Calculated properties

| Compound | Space group | System | Functional | Remark | Result | measured |
|---|---|---|---|---|---|---|
| TaHfC2 | No. 123 | - | PBE | - | density of states within about 0.2 eV of the Fermi level 0.261 states/eV per atom; mean Fermi velocity 8.186 10⁵ m/s | - |
| KTiS2 | No. 164 | - | PBEsol | - | density 3.151 g/cm³; mean distance to the nearest neighbour 2.622 Å; lattice constant a 3.518 Å; lattice constant c 7.428 Å; mean distance from the K site to its 6 nearest neighbours 3.071 Å | - |
| rocksalt BN | - | - | PET-OMAD-S (machine-learned potential) | - | energy relative to the zinc blende structure 1684 meV/atom | - |
| IrPtAg2 | No. 123 | - | PBEsol | - | formation energy 0.34 eV/atom | - |
| Zn4S3O | No. 215 | - | PET-OMAD-S (machine-learned potential) | - | transverse speed of sound in a polycrystal 2.749 km/s; elastic Debye temperature 356.1 K | - |
| L21 TiCu2Al | - | - | r²SCAN | - | volume 13.4 Å³/atom | volume 13.66 Å³/atom (diffraction) |
| SiC | No. 44 | - | PBEsol | - | shear modulus (Hill average) 130.6 GPa; Young's modulus (Hill average) 319.0 GPa; Poisson's ratio (Hill average) 0.222; longitudinal speed of sound in a polycrystal 11.11 km/s; transverse speed of sound in a polycrystal 6.646 km/s; elastic Debye temperature 976.9 K | SiC (3C, F-43m): Debye temperature 1200 K (quoted as acoustic-phonon Debye temperature, approximate); SiC (6H, P63mc): Young's modulus 450 GPa (approximate value); SiC (alpha, P63mc): Poisson's ratio 0.14 (ceramic, 298 K, hot-pressed); SiC (phase not stated): shear modulus 181 GPa (sublimed, 3.157 g/cm3), longitudinal speed of sound 12 km/s (ceramic, 298 K, hot-pressed), transverse speed of sound 7.2 km/s (ceramic, armour-grade tile, density 3.155 g/cm3, ultrasonic) |
| 2H-AlP | - | - | HSE06 | - | calculated smallest direct gap 3.245 eV | AlP (zincblende, F-43m): smallest direct gap 3.63 eV (4 K, optical) |
| antiperovskite Ca3NSb | - | (111) in-plane biaxial strain of -1% | r²SCAN | - | volume 22.6 Å³/atom | unstrained Ca3NSb (Pm-3m): volume 22.87 Å³/atom (diffraction) |
| PbTiSe3 | No. 99 | - | LDA | doubtful: it includes the strain energy of another functional's geometry | formation energy -0.65 eV/atom | - |
| B1 LaSb | - | - | PBE+D3(BJ) | - | formation energy -1.26 eV/atom | formation enthalpy -261.1 kJ/mol (300 K, direct-reaction isoperibol calorimetry) |
| BaSn5 | No. 191 | - | PBE | - | density of states within about 0.2 eV of the Fermi level 0.485 states/eV per atom | - |
| AlB2-type TiB2 | - | - | PBEsol | - | bulk modulus 266 GPa | bulk modulus 244 GPa |
| cubic BAs | No. 216 | (110) in-plane biaxial strain of +2.4% | GW (G₀W₀@PBE) | - | calculated band gap 1.59 eV | unstrained BAs (cubic (zinc blende), F-43m): band gap 1.82 eV (single crystal, 300 K, UV-visible absorption) |
| LiZnN | No. 216 | (111) in-plane biaxial strain of -1.5% | PET-OMAD-S+D3(BJ) (machine-learned potential) | - | volume 9.0 Å³/atom | unstrained LiZnN (F-43m): volume 9.67 Å³/atom (diffraction) |
| GaP | - | external pressure of 0.5 GPa | GW (G₀W₀@PBE) | - | calculated band gap 2.18 eV | GaP (zinc blende, F-43m) at ambient pressure: band gap 2.26 eV (indirect) |
| Mg2Si | No. 225 | -1.5% [110] uniaxial strain | HSE06 | - | calculated band gap 0.50 eV | unstrained Mg2Si (cubic, Fm-3m): band gap 0.77 eV |
| hcp Re | No. 194 | - | PBE | doubtful | mean Fermi velocity 4.972 10⁵ m/s | - |
| PdRh3 | Pm-3m | - | r2SCAN+rVV10 | - | volume 13.9 Å³/atom | - |
| B2 VRu | Pm-3m | - | MACE-MPA-0 (machine-learned potential) | - | formation energy -0.23 eV/atom | - |
| MoRuCo2 | No. 123 | - | r²SCAN | - | calculated band gap 0.00 eV | - |
| PbFCl-type CaFCl | - | external pressure of 4 GPa | PBEsol | - | calculated band gap 5.41 eV | - |
| C15 LuAl2 | - | - | PBEsol | - | density of states within about 0.2 eV of the Fermi level 0.589 states/eV per atom; Drude plasma energy (mean over directions) 4.160 eV; resistivity times mean free path, ρλ (mean over directions) 13.94 10⁻¹⁶ Ω m² | - |
| Hf2SiGeS2 | No. 115 | - | PET-OMAD-S (machine-learned potential) | - | shear modulus (Hill average) 80.44 GPa; Young's modulus (Hill average) 201.1 GPa; highest zone-centre vibration of the computed cell 354.0 cm⁻¹; energy of mixing from HfSiS and HfGeS in the P4/nmm structure 4.671 meV/atom; Poisson's ratio (Hill average) 0.250; longitudinal speed of sound in a polycrystal 5.261 km/s | - |